{"compound": "SrZn2O3", "space_group": "No. 62", "method": "r²SCAN", "bulk modulus [GPa]": 111}
{"compound": "Pr3Si2S8Cl", "space_group": "C2/c", "method": "r²SCAN", "density [g/cm³]": 3.85, "energy above competing phases [meV/atom]": -3, "experiment": "density = 3.972 g/cm³ (single crystal, X-ray density)"}
{"compound": "calcio-olivine (calcium orthosilicate)", "system": "(010)-oriented surface, against: SiC", "method": "band alignment (HSE06, as a correction to r2SCAN)", "remark": "about 0.4 eV more on a face of like energy", "barrier for holes from cubic SiC by HSE06 [eV]": -0.64, "limiting barrier from cubic SiC by HSE06 [eV]": -0.64}
{"compound": "Sr8Cu16O15Se", "space_group": "No. 42", "method": "HSE06", "net magnetic moment [μB/atom]": 0.00}
{"compound": "La4Ag3Ga", "space_group": "No. 123", "method": "r²SCAN", "remark": "the magnetic order is undecided", "largest atomic moment [μB]": 0.06, "magnetisation [T]": 0.02, "size of the spin polarisation at Fermi level [%]": 11, "lead of parallel spins over the best other order [meV per magnetic atom]": 3}
{"compound": "Ca6TiO8", "space_group": "Fm-3m", "system": "(100) surface", "method": "G0W0 from r2SCAN, with the vacuum from r2SCAN", "remark": "from the mean of two faces 0.4 eV apart", "ionisation energy by G0W0 [eV]": 6.13, "electron affinity by G0W0 [eV]": 0.06}
{"compound": "NaBa3In", "space_group": "No. 63", "method": "r2SCAN+rVV10", "volume [Å³/atom]": 45.9}
{"compound": "LaTh2As3", "space_group": "No. 71", "method": "r2SCAN+rVV10", "density [g/cm³]": 8.30, "energy above competing phases [meV/atom]": 3, "cohesive energy [eV/atom]": 6.05, "states at Fermi level [per eV per atom]": 0.48}
{"compound": "orthorhombic SiSe2", "space_group": "Ibam", "method": "an optimally tuned hybrid (PBE-based, with a spin-orbit correction)", "calculated excess of the least direct gap over the band gap, by the optimally tuned hybrid [eV]": 0.25}
{"compound": "Sr2LaTa3O11", "space_group": "No. 71", "method": "r²SCAN", "bulk modulus [GPa]": 134}
{"compound": "K6BaBr8", "space_group": "Fm-3m", "system": "(100) surface", "method": "HSE06, as a correction to r2SCAN+rVV10", "ionisation energy by HSE06 [eV]": 6.99, "electron affinity by HSE06 [eV]": 1.23}
{"compound": "Fe3Al4", "space_group": "No. 139", "method": "r²SCAN", "shear modulus [GPa]": 93, "Young's modulus [GPa]": 228}
{"compound": "MoRu4Al3", "space_group": "No. 139", "method": "r²SCAN", "bulk modulus [GPa]": 245}
{"compound": "orthorhombic antiperovskite Ca3SiO", "space_group": "No. 62", "method": "HSE06", "calculated least direct gap [eV]": 0.63, "density [g/cm³]": 2.62, "energy above competing phases [meV/atom]": -17, "experiment": "band gap = 0.87 eV (powder, diffuse reflectance)"}
{"compound": "Ti3SnO", "space_group": "No. 221", "method": "r²SCAN", "bulk modulus [GPa]": 135}
{"compound": "Cd3ZnSe4", "space_group": "P-43m", "method": "DD-r2SCANH with spin-orbit coupling", "excess of the least direct gap over the band gap by DD-r2SCANH [eV]": 0.00}
{"compound": "Cs4Au7Sn2", "space_group": "No. 166", "method": "r²SCAN", "volume [Å³/atom]": 31.6, "experiment": "volume = 30.41 Å³/atom (diffraction)"}
{"compound": "MgHgTe2", "space_group": "No. 160", "method": "r2SCAN+rVV10", "calculated band gap [eV]": 0.61}
{"compound": "orthorhombic ZnSiN2", "space_group": "Pna21", "method": "DD-r2SCANH with spin-orbit coupling", "calculated band gap [eV]": 5.57}
{"compound": "Pd14AgSb", "space_group": "No. 123", "method": "r²SCAN", "density [g/cm³]": 11.65, "energy above competing phases [meV/atom]": 4, "cohesive energy [eV/atom]": 4.05, "states at Fermi level [per eV per atom]": 1.17}
{"compound": "CrSiTe3 (chromium silicon tritelluride)", "space_group": "No. 148", "method": "r2SCAN+rVV10", "exfoliation energy [meV/Å²]": 17.4}
{"compound": "Sr3Ga3Ge2NbO14", "space_group": "No. 150", "method": "HSE06", "formation energy [eV/atom]": -2.43}
{"compound": "PbPtTe", "space_group": "P213", "system": "(201) surface", "method": "r²SCAN", "surface energy [J/m2]": 0.55}
{"compound": "Y2MgGe2", "space_group": "No. 127", "method": "r²SCAN", "density [g/cm³]": 5.15, "energy above competing phases [meV/atom]": -26, "cohesive energy [eV/atom]": 4.42, "states at Fermi level [per eV per atom]": 0.25}